DFT results

Hf2SrBaO6 (I-42m) by HSE06 => calculated band gap 5.50 eV
Fe2LaGe2 (I4/mmm) by PBE => ρ_calc 7.44 g/cm³, decomposition energy (negative if stable) -5 meV atom⁻¹, E_coh 4.75 eV per atom, density of states at the Fermi level 0.73 per eV per atom
VMnF8 (P21) by r2SCAN+U+rVV10 => calculated E_g^dir 0.85 eV
Cr2BeO7 (I41) by r2SCAN+U => ρ_calc 1.38 g/cm³, decomposition energy (negative if stable) 82 meV atom⁻¹
MoMnLa2O6 (P21/c) by r2SCAN => magnetic moment per atom 0.30 μB per atom
brownmillerite-type Co2Ca2O5 (Pnma) by r2SCAN+U => enthalpy of formation -2.12 eV per atom
LaBiOSe2 (R-3m) by HSE06 => calculated band gap 1.69 eV
Rb2ThF6 (P-62m) by r2SCAN => ρ_calc 5.50 g/cm³, decomposition energy (negative if stable) -25 meV atom⁻¹, E_coh 5.29 eV per atom
CoThBr6 (R3) by r2SCAN+U (remark: the magnetic order is undecided) => magnetic moment per atom 0.38 μB per atom
SiH2IF (Cmc21) by r2SCAN+D4 => calculated band gap 4.66 eV
K2CuCl4·2H2O (P42/mnm) by r2SCAN+rVV10 => volume per atom 16.2 Å^3/atom; vs expt.: volume 17.06 Å³/atom (diffraction)
Ca3SrSe4 (P3m1) by PBE => calculated band gap 0.83 eV
Ru2LuC2 (P-3m1) by r2SCAN => enthalpy of formation -0.20 eV per atom
PbRbIO6 (P6322) by r2SCAN+rVV10 => volume per atom 17.6 Å^3/atom
Ir2TeI4 (P-1) by r2SCAN+D4 => magnetic moment per atom 0.00 μB per atom
CoCuF6 (P21/c) by r2SCAN+U => enthalpy of formation -1.90 eV per atom
FeAsO4 (Cmcm) by r2SCANh => volume per atom 11.6 Å^3/atom; vs expt.: FeAsO4 (P21/c): volume 12.36 Å³/atom (diffraction)
VMnMgTe3 (R3m) by r2SCAN+rVV10 => magnetic moment per atom 0.33 μB per atom
BiLu2CsO6 (C2/m) by r2SCAN => magnetic moment per atom 0.00 μB per atom
Bi5HfLa3 (P63/mcm) by r2SCAN => enthalpy of formation -0.96 eV per atom
AlNi2RbO6 (P-31m), non-spin-polarized by r2SCAN+rVV10 => bulk modulus 76 GPa
Be4Ir3Os (Cmmm) by PBE => magnetic moment per atom 0.00 μB per atom
OsKCl6 (C2/m) by r2SCAN => enthalpy of formation -1.08 eV per atom
CrK3F6 (Fm-3m), double counting: following, kelvin: 600 by PBEsol+DMFT at 600 K, paramagnetic => PM-phase electronic gap within DMFT 3.9 eV, maximum single-axis long-lived local moment of the paramagnetic phase from DMFT 2.9 μ_B, largest equal-time local moment along one axis in DMFT 3.01 μ_B